compound	symmetry	measured	theory	formation enthalpy [eV atom⁻¹]
tungsten(IV) chloride	C2/m, no. 12	formation enthalpy -443.1 kJ/mol (298 K)	optB86b-vdW	-1.06
CrB-type YSi	Cmcm	formation enthalpy -135 kJ/mol, or -0.698 eV/atom (298 K)	HSE06	-0.91
cubic GaV4S8	-	-	PBEsol	-1.00
RbAuCl4	C2/c	formation enthalpy -614 kJ/mol (isoperibol solution calorimetry)	vdW-DF3-opt2	-1.11
kamiokite (Fe2Mo3O8)	-	-	r2SCAN0	-2.03
monoclinic bismuth iron molybdate	-	-	PBE+U	-1.80
tetragonal sodium tetrahydridoborate	P42/nmc, no. 137	NaBH4 (Fm-3m): formation enthalpy -188.6 kJ/mol (298 K)	revTPSS	-0.34
MgCu2	Fd-3m	formation enthalpy -33.55 kJ/mol (298 K)	vdW-DF3-opt2	-0.14
zincblende magnesium monosulfide	-	MgS (Fm-3m): formation enthalpy -82 kcal/mol	HSE06	-1.57
alpha-SrSiO3	C2/c	formation enthalpy -371.2 kcal/mol, or -3.219 eV/atom (single crystal, 298 K)	r2SCANh	-3.29
FeB-type titanium monosilicide	Pnma, no. 62	formation enthalpy -145 kJ/mol (direct reaction calorimetry)	MS2	-0.70
rock-salt zirconium(IV) carbide	Fm-3m, no. 225	formation enthalpy -201.1 kJ/mol, or -1.042 eV/atom (298 K)	vdW-DF3-opt2	-0.97